DFT results

At the BLYP level, the (11-20) surface of PtPdAgB (R3m) (4.6 Å film) (remark: doubtful: it includes the strain energy of another functional's geometry) shows a surface energy of 0.9 J/m2. At the r²SCAN+SOC level, Nb_Zr in GaCu2Zr (P6_3/mmc) (site fraction 1/8) shows a substitution energy of 1.1 eV. At the LDA level, the (010) face of Hg3STe2 (Cmc2_1) (t_film = 3.8 Å) (remark: doubtful: it includes the strain energy of another functional's geometry) shows a surface energy of 0.2 J/m2. According to HSE06, the (100) face of AlPdBaSi2 (I-4m2) (t_film = 4.3 Å) has a calculated band gap of 0.0 eV. According to rVV10, a 2D sheet of CdI2 (P-3m1) (4-layer) has a calculated smallest direct gap of 2.175 eV. In the lab, CdI2 (P63mc) shows a smallest direct gap of 3.8 eV (at an unstated temperature, by optical reflectivity, on a single crystal). At the M05 level, Zr substituting for Ta (site 1 of 2) in Bi4Ta2O11 (P-1) (1 in 4) shows a calculated widest gap near the Fermi level of 2.796 eV, a calculated gap between filled and empty levels of 1.580 eV, a net spin moment of the cell of 1 μB and a largest spin moment on one atom of 0.206 μB. According to PBEsol+D3(BJ), Al2In4P3SbAs2 (R3) has a calculated band gap of 0.2 eV. At the HSE06 level, the (100) surface of La2Ni4P3 (I-4m2) (7.9 Å film) (remark: doubtful: it includes the strain energy of another functional's geometry) shows a surface energy of 1.5 J/m2. According to LDA, Al_Zn in Zn3Rh2Y (P6/mmm) (site fraction 1/18) (remark: doubtful: it includes the strain energy of another functional's geometry) has a substitution energy of -0.8 eV. At the PBEsol level, the (110) surface of V4MnAl (P4/mmm) (4.2 Å film) shows a calculated band gap of 0.0 eV. At the PET-MAD-S 1.6+D3(BJ) (machine-learned potential) level, Bi2Li3Na2Cs (P3m1) shows a bulk modulus of 14 GPa. At the HSE06 level, the (010) surface of NbMo4 (Fmmm) (9.0 Å film) shows a density of states within about 0.2 eV of the Fermi level of 0.690 states/eV per atom. At the r²SCAN+rVV10 level, Vac_S^{0} (next to 2 Re and 1 V) in MoReV2S8 (Pmm2) (supercell size: 24 atoms) shows a mean outward shift of the defect site's first shell of neighbours of -0.011 Å and a largest shift of a host atom of 0.058 Å. At the HSE06 level, W substituting for Pu in PuBi (Fm-3m) (1 in 16) (remark: doubtful) shows a net spin moment of the cell of 78.14 μB. According to EAM (force field), W3Ta2 (R-3m) has a volume of 17 Å³/atom. At the HSE06 level, the (100) face of InPtMg2Sr (I4mm) (t_film = 10.9 Å) shows a work function of 3.2 eV. At the PBEsol level, the (10-10) face of Sn2Al3CoZr3 (P-62m) (t_film = 12.1 Å) shows a net magnetic moment of 0.0 μB/atom. According to vdW-DF, V_F^{0} (site 1 of 2) in Cd4OF6 (P4_2/nmc) (44-atom supercell, elemental reference states) (remark: doubtful: it includes the strain energy of another functional's geometry) has a formation energy of 4.6 eV. At the r2SCAN level, the (101) face of Hf2Ge (I4/mcm) (t_film = 4.1 Å) shows a work function of 3.7 eV. According to HSE06, the (110) surface of TaNb4Ru5 (P4/m) (10.1 Å film) has a calculated band gap of 0.0 eV. According to HSE06, Zr_Mo^{0} in MoZrSeTe3 (P3m1) (supercell size: 24 atoms) has a density of states within about 0.4 eV of the Fermi level of 0.380 states/eV per atom. According to r²SCAN+rVV10, the (110) face of Al4CuIr5 (P4/mmm) (t_film = 4.2 Å) has a density of states within about 0.2 eV of the Fermi level of 0.729 states/eV per atom. According to r²SCAN+D3(BJ), a 2D sheet of ZnLiCl3 (C2/m) (1-layer slab) has an ionization energy of 8.3 eV. According to HSE12, the (100) face of Li2KSbSe4 (I-42m) (t_film = 3.5 Å) has an ionization energy of 6.6 eV. According to rVV10, Li_i^{0} in Sn3Ta2Se10 (P-3m1) (45-atom supercell, elemental reference states) has a formation energy of -1.6 eV. At the PBEsol level, the (11-20) face of Rh7Ir2 (P-31m) (t_film = 7.0 Å) shows a work function of 5.0 eV. According to LDA, Zn substituting for Al (site 1 of 3) in Mg5Al9 (R-3m) (1 in 36) has a density of states within about 0.4 eV of the Fermi level of 0.403 states/eV per atom. According to rVV10, CuYMgP2 (P3m1) (remark: doubtful: it includes the strain energy of another functional's geometry) has a formation energy of -0.9 eV/atom. At the SevenNet-0 (machine-learned potential) level, Al_Co^{0} in AlCo2Ge (P4/mmm) (32-atom supercell, elemental reference states) (remark: doubtful: it relaxed to a cell whose proportions differ from the given one's by over 8%) shows a formation energy of 1.8 eV. At the r²SCAN+D3(BJ) level, a neutral Cl vacancy in SrBiO2Cl (P21/m) (30-atom cell) shows a net spin moment of the cell of 1 μB and a largest spin moment on one atom of 0.032 μB. According to PBEsol+D3(BJ), Ag_Au in Zn2AuBaGe (I4mm) (site fraction 1/5) (remark: doubtful: it includes the strain energy of another functional's geometry) has a substitution energy of 0.8 eV. At the PBEsol level, MoGe2O6 (C2/c) shows a volume of 13 Å³/atom.